A neutral missing O atom (VO) in cubic perovskite strontium metasilicate (cell size N_atoms = 40) was studied in r2SCAN+rVV10, where its calculated largest gap near EF equals 1.603 eV and its calculated ε(lowest unoccupied) − ε(highest occupied) equals 1.603 eV.

Within DFT-PBE, the (10-10) surface of niccolite (nickel arsenide) (t_film = 9.5 Å) is found to have an electron work function of 4.84 eV.

orthorhombic platinum silicide was studied in DFT-PBE (remark: doubtful: it includes the strain energy of another functional's geometry), where its ΔEf equals -0.66 eV per atom. In experiments on it, the formation enthalpy is -120 kJ/mol (298.15 K).

Ge on the Sb site (GeSb) in dicopper antimonide (Cu2Sb) (space group P4/nmm) (substitution level 1/8) was studied in DFT-PBE, where its average DOS within approximately ±0.4 eV of the Fermi level equals 0.311 states/eV per atom.

Within rVV10, a nanosheet of GaAsP2Se6 (space group R3) (4-layer) is found to have a calculated Eg of 0.54 eV.

Within DFT (LDA), Co3FeNi2P4 (space group Pm) is found to have a magnetic moment per atom of 0.05 Bohr magnetons per atom.

C on the N site (CN) (site 4 of 6) in Al5InN6 (space group P3m1) (substitution level 1/24) was studied in DFT (r2SCAN), where its cell length a equals 3.172 Å, its c lattice constant equals 15.53 Å, its mean dopant–neighbour distance over the 4 closest atoms equals 1.952 Å and its change in average atomic volume equals 0.673 %.

The (11-20) surface of AlGaN2 (space group P3m1) (t_film = 9.4 Å) was studied in HSE06@PBE, where its ionization potential (IP) equals 6.72 eV.

Within hybrid DFT (HSE06), a nanosheet of GeBiSbTe4 (remark: doubtful) is found to have a CBM depth below vacuum of 4.13 eV.

Fe on the Mo site (FeMo) (site 1 of 2) in Mo3TaS8 (space group P-6m2) (substitution level 1/9) was studied in MACE-MPA-0 (machine-learned potential) (remark: doubtful: it includes the strain energy of another functional's geometry), where its ΔE_sub equals 2.55 eV.

ZrHfSe4 (space group P-3m1) was studied in rev-vdW-DF2, where its cell length a equals 3.749 Å and its c lattice constant equals 24.63 Å.

Ta6B4AlSi (space group C2/m) was studied in DFT (LDA), where its average DOS within approximately ±0.4 eV of the Fermi level equals 0.365 states/eV per atom.

Within DFT (r2SCAN), a neutral Te vacancy (site 2 of 5) in Ge2BiSbTe5 (space group Cm) (36-atom cell, from the pure elements) (remark: doubtful: it includes the strain energy of another functional's geometry) is found to have a formation enthalpy of 1.02 eV.

A neutral Si-on-C antisite in Si2CGe (space group R3m) (28-atom cell, from the pure elements) was studied in DFT-PBEsol, where its formation enthalpy equals -0.19 eV.

Nb2Ta2Sr2Ba3O15 (space group P3m1) was studied in DFT-PBEsol, where its ΔEf equals -3.06 eV per atom.

Within DFT-PBEsol, the (100) surface of ZnPdMgCa2 (space group Imm2) (t_film = 4.4 Å) is found to have an average nearest-neighbor distance of 2.659 Å, a slab thickness between the outermost nuclei of 2.769 Å and a shortest nearest-neighbor distance of 2.459 Å.

N on the O site (NO) in a sheet of thallium(I) oxide (Tl2O) (dopant: N, 11.1%) was studied in DFT (r2SCAN), where its CBM depth below vacuum equals 4.06 eV.

Within DFT (r2SCAN), a neutral missing N atom (VN) (site 1 of 2) in β-germanium nitride (space group P6_3/m) (cell size N_atoms = 28) is found to have a net spin magnetic moment per cell of 1 μB and a maximum atom-resolved spin moment of 0.136 μB.

Within vdW-DF-cx, the (010) surface of CuAgCo2 (space group Cm) (t_film = 3.9 Å) is found to have an electron work function of 4.25 eV.

TiSi3O8 (space group Immm) was studied in r2SCAN+rVV10, where its electron band mass equals 1.58 m_e.

The (100) surface of YSc4N5 (space group C2/m) (4.7 Å film) was studied in DFT-PBE, where its average nearest-neighbor distance equals 2.031 Å, its slab thickness between the outermost nuclei equals 3.261 Å and its shortest nearest-neighbor distance equals 1.988 Å.

Ru on the Ga site (RuGa) in gallium phosphide (GaP) (space group P3m1) (substitution level 1/18) was studied in DFT (LDA) (remark: doubtful: it includes the strain energy of another functional's geometry), where its ΔE_sub equals 1.63 eV.

Within DFT-PBE, L12 Pt3Ag (space group Pm-3m) is found to have an aggregate shear-wave velocity VS of 1.865 km/s and a Debye characteristic temperature from elastic data of 248.3 K.

ZnCuSrGe2 (space group I-4m2) was studied in DFT-PBEsol, where its average DOS within approximately ±0.2 eV of the Fermi level equals 0.233 states/eV per atom.

Within DFT (LDA), a nanosheet of orthorhombic thallium(I) iodide (2-layer) is found to have a calculated Eg of 2.17 eV. In experiments on bulk TlI (Cmcm), the band gap is 2.79 eV.

Neutral Li at an interstitial site (Li(i)) in PbSiC2 (space group P3m1) (pure-element reservoirs, 36-atom supercell) was studied in MACE-MPA-0 (machine-learned potential), where its formation enthalpy equals 0.11 eV.

Within MEAM (force field), the (100) surface of MnFe6 (space group C2/m) (13.1 Å film) is found to have an E_surf of 2.45 J/m2.

Within DFT (LDA), the (100) surface of AuRuGe2 (space group Pmn2_1) (t_film = 5.5 Å) (remark: doubtful: it includes the strain energy of another functional's geometry) is found to have an E_surf of 1.49 J/m2.

Within DFT (LDA), Sc2AsPO8 (space group I-4m2) (remark: doubtful) is found to have an electron band mass of 0.88 m_e.

A neutral missing In atom (VIn) in InPS4 (space group I-4) (cell size N_atoms = 30) was studied in DFT-PBE, where its net spin magnetic moment per cell equals 0.999 μB and its maximum atom-resolved spin moment equals 0.233 μB.

Within DFT-PBE, a nanosheet of 3R-tungsten disulfide (3-layer) (remark: doubtful) is found to have an ionization potential (IP) of 5.03 eV. Measurements on WS2 (R3m) find an ionisation energy of 5.74 eV (film, 1 layer).

Within PET-OMat-S (machine-learned potential), Ga7InSe8 (space group P-42m) is found to have a highest Γ-point phonon frequency of the simulation cell of 256.3 cm-1.